Computed values

[r2SCANh] monoclinic MgTiO2 in Cm, no spin: volume = 9.5 Å³ per atom
[r2SCAN] CaMg3(CO3)4 in R32: density = 2.89 g/cm³, energy above competing phases = 5 meV/atom, cohesive energy = 5.85 eV/atom [lab value: density 2.88 g/cm³ (huntite, 299 K, X-ray)]
[PBE] tetragonal RbAu4In2 in I4/mcm: volume = 24.6 Å³ per atom [lab value: volume 23.06 Å³/atom (293 K, diffraction)]
[r2SCAN] TiSi in P4/mmm: density = 4.41 g/cm³, energy above competing phases = 276 meV/atom, cohesive energy = 5.20 eV/atom, states at Fermi level = 0.48 per eV per atom [lab value: TiSi (Pnma): density 4.21 g/cm³ (X-ray)]
[PBE] trigonal ScMg5Pt6Sn3 in P3m1: net magnetic moment = 0.00 μB per atom
[r2SCAN] tetragonal NaBa4CuO4(CO3)2 in I-42m: formation energy = -2.30 eV per atom
[r2SCAN] tetragonal Li2MnAgP2 in P4_2/mcm: volume = 16.5 Å³ per atom
[r2SCAN+rVV10] Cr2O4(IO3) in P1: volume = 14.7 Å³ per atom
[r2SCAN] cubic PuPtPb in F-43m: computed band gap = 0.00 eV
[r2SCAN+rVV10] monoclinic KNbOCl4 in C2: computed excess of a free layer's least direct gap over its band gap = 0.10 eV, depth of a free layer's highest filled level below the vacuum's = 8.20 eV, step in the vacuum level across a free layer = 0.00 eV, computed excess of a free layer's band gap over the crystal's = 0.02 eV, net moment of a free layer = 0 μB per nm²
[r2SCAN] tetragonal EuRuSi in P4/nmm: net magnetic moment = 2.38 μB per atom
[r2SCAN+rVV10] Ta3Ni5Ga6 in P3m1, no spin: density = 10.12 g/cm³, cohesive energy = 5.20 eV/atom, states at Fermi level = 0.145 per eV per atom
[PBE] cubic HfMo in Pm-3m: density = 12.40 g/cm³, cohesive energy = 6.32 eV/atom, states at Fermi level = 1.92 per eV per atom
[r2SCAN] hexagonal Ir3B2 in P6_3/mmc: formation energy = -0.18 eV per atom
[r2SCAN] orthorhombic InNbO4 in Pnc2: volume = 12.2 Å³ per atom [lab value: InNbO4 (P2/c): volume 11.96 Å³/atom (diffraction)]
[a Pourbaix diagram (r2SCAN, with tabulated energies of ions and oxides)] orthorhombic TiP2S6 in Fdd2, pH: 7: driving force to decompose in water at pH 7 and 0 V = 0.80 eV per atom, share of its atoms other than O and H that dissolve or leave as gas at pH 7 and 0 V = 89 %, volume of the solids with oxygen that it turns into at pH 7 and 0 V, over its own = 0.1